Simulation summary

HfNbS4 (P-3m1, trigonal), Ta dopant on a Nb site, 1 in every 4 substituted | PBE+D3(BJ) | substitutional energy -0.1 eV
LaNi2As2 (P4/nmm), (100) surface, 4.3 Å film | PBE | electronic density of states near the Fermi level (within about 0.2 eV) 0.624 states/eV per atom
rock-salt zirconium monocarbide | PBEsol | lattice constant a 4.668 Å | density ρ 6.742 g cm⁻³ | mean distance to the closest neighbouring atom 2.334 Å | shortest nearest-neighbor distance 2.334 Å [expt.: a = 4.69 Å (face-centred cubic), density 6.7 g/cm³ (theoretical density)]
ordered Sn0.25Si0.25Ge0.5O2 (Pmmm, orthorhombic) | PBE | volume 10 Å3/atom
α-mercury(II) iodide | r²SCAN+D3(BJ) | calculated energy band gap 1.5 eV [expt.: band gap 2.13 eV]
TiSi3C4 (P3m1) | PBEsol | wavenumber of the lowest-lying optical phonon at the Brillouin zone centre (negative if imaginary) 119.8 cm-1
S (sulphur) (P3121, trigonal) | PBE+D3(BJ) (remark: doubtful) | volume 23 Å3/atom [expt.: S (Fddd): volume 26.15 Å³/atom (293 K, diffraction)]
ordered MoS1.5Se0.5 (C2/m, monoclinic), freestanding sheet, 2 ML | rev-vdW-DF2 | EA 4.6 eV
wurtzite lithium chloride(11-20) surface, 9.8 Å thick film | vdW-DF-cx | E_vac − E_VBM 7.4 eV
InGaZnO4 (IGZO) (Imma, orthorhombic), neutral In-on-Ga antisite defect, 28 atoms/cell | r2SCAN | mean outward displacement of first-shell atoms from the defect site 0.128 Å | maximum host-atom displacement 0.165 Å
ordered Ge0.25Si0.75 (P2/m, monoclinic) | MACE-MPA-0 (machine-learned potential) | E_f 0.0 eV atom⁻¹
ordered In0.5Ga0.5S0.375Se0.625 (Pm, monoclinic) | PBE+D3(BJ) | effective mass of electrons 0.12 mₑ
CoNi3B2 (Fmm2) | PET-OMat-S (machine-learned potential) (remark: without LO-TO splitting) | highest phonon wavenumber at q = 0 (without LO–TO splitting) 492 cm-1
chalcopyrite silver gallium diselenide, Pb dopant on an Ag site, 1 in every 8 substituted | MACE-MPA-0 (machine-learned potential) | substitutional energy 0.2 eV
ordered BiTe0.5Se0.5 (P3m1, trigonal), Cl dopant on a Te site (site 3 of 3), 1 in every 9 substituted | LDA (remark: doubtful) | net magnetic moment of the simulation cell (spin only) 0.001 μB | largest local spin magnetic moment μ_spin 0.000 μB
ordered Ta0.5Nb0.5P (Pmm2, orthorhombic) | PBEsol | electronic density of states near the Fermi level (within about 0.4 eV) 0.242 states/eV per atom
In3Se2S (Cm, monoclinic) | PBE0@PBE | calculated energy band gap 1.7 eV
FeCoSi4 (R-3m, rhombohedral), Al dopant on a Fe site, 1 in every 4 substituted | MACE-MPA-0 (machine-learned potential) | substitutional energy 2.3 eV
Fe3Ni2 (R-3m) | PBEsol | electronic density of states near the Fermi level (within about 0.2 eV) 1.199 states/eV per atom | near-EF spin polarization -71.28 % | largest local spin magnetic moment μ_spin 2.703 μB [expt.: Fe0.6Ni0.4 (alloy, Fm-3m): ordered moment 2.44 μB (polycrystal, for Fe, 298 K, disordered, neutron scattering)]
HfTaSi (Pnma), neutral Si vacancy, 24-atom cell | PBEsol | mean outward displacement of first-shell atoms from the defect site -0.011 Å | maximum host-atom displacement 0.117 Å
TiRu2Cu(110) surface (P4/mmm, tetragonal), 8.7 Å thick film | r2SCAN | WF 4.5 eV
NiAs-type SnCu (P63/mmc), (10-10) surface, 3.6 Å film | MACE-MPA-0 (machine-learned potential) | surface energy per unit area 0.5 J m-2
ScGa3C3 (P-6m2), (11-20) surface, 6.9 Å film | r2SCAN | mean distance to the closest neighbouring atom 1.984 Å | separation of the film's two opposite outermost atomic planes 5.206 Å | shortest nearest-neighbor distance 1.852 Å
YTiSi (P4/nmm, tetragonal), vanadium dopant on a Ti site, 25% V doping | PBEsol | electronic density of states near the Fermi level (within about 0.4 eV) 1.047 states/eV per atom